Simulation summary

Calculations on trigonal ZrPtS₃Te (space group #156) with LDA (remark: without LO-TO splitting) yield a highest phonon wavenumber at q = 0 (without LO–TO splitting) of 324 cm^-1.

Calculations on Cd4Bi2O (space group I4/mmm) with MACE-MPA-0 (machine-learned potential) (remark: without LO-TO splitting) yield a highest phonon wavenumber at q = 0 (without LO–TO splitting) of 315 cm^-1.

With HSE06, we obtain for rhombohedral NiSnF₆ (space group #148) (external pressure of 5 GPa) (remark: without LO-TO splitting) a highest phonon wavenumber at q = 0 (without LO–TO splitting) of 636 cm^-1.

With r²SCAN, we obtain for CaO (burnt lime) (ε_[110] = -3%, uniaxial) (remark: without LO-TO splitting) a highest phonon wavenumber at q = 0 (without LO–TO splitting) of 320 cm^-1. In the lab, unstrained CaO (Fm-3m) shows a highest zone-centre phonon of 295 cm⁻¹ (infrared dielectric response).

Calculations on rhombohedral ThOsH₆ (space group #166) (biaxially strained by +1% in the (101̄0) plane) with GGA-PBEsol (remark: without LO-TO splitting) yield a highest phonon wavenumber at q = 0 (without LO–TO splitting) of 2042 cm^-1.

Calculations on monoclinic Na₂Cu₂SnTe₄ (space group #12) with GGA-PBEsol (remark: without LO-TO splitting) yield a highest phonon wavenumber at q = 0 (without LO–TO splitting) of 185 cm^-1.

Calculations on orthorhombic Co₂C (dicobalt carbide) (space group #58) (biaxially strained by -1.5% in the (001) plane) with GGA-PBEsol (remark: without LO-TO splitting) yield a highest phonon wavenumber at q = 0 (without LO–TO splitting) of 736 cm^-1.

With PET-OMat-S (machine-learned potential), we obtain for B1 cadmium monoxide (-2.4% strain along [001], no Poisson relaxation) (remark: without LO-TO splitting) a highest phonon wavenumber at q = 0 (without LO–TO splitting) of 297 cm^-1. Measurements on unstrained CdO (rocksalt, Fm-3m) find a highest zone-centre phonon of 262 cm⁻¹ (infrared measurements).

Calculations on rhombohedral SrCa₃Mg₆Ga₂ (space group #160) with r²SCAN (remark: without LO-TO splitting) yield a highest phonon wavenumber at q = 0 (without LO–TO splitting) of 303 cm^-1.

With PET-OMat-S (machine-learned potential), we obtain for orthorhombic Zn₃TeS₂ (space group #24) (remark: without LO-TO splitting) a highest phonon wavenumber at q = 0 (without LO–TO splitting) of 309 cm^-1.

Calculations on tetragonal Co₂Pt₂IrAl (space group #99) with MACE-MPA-0 (machine-learned potential) (remark: without LO-TO splitting) yield a highest phonon wavenumber at q = 0 (without LO–TO splitting) of 276 cm^-1.

With r²SCAN, we obtain for cubic TiFeCoSi (space group #216) (remark: without LO-TO splitting) a highest phonon wavenumber at q = 0 (without LO–TO splitting) of 338 cm^-1.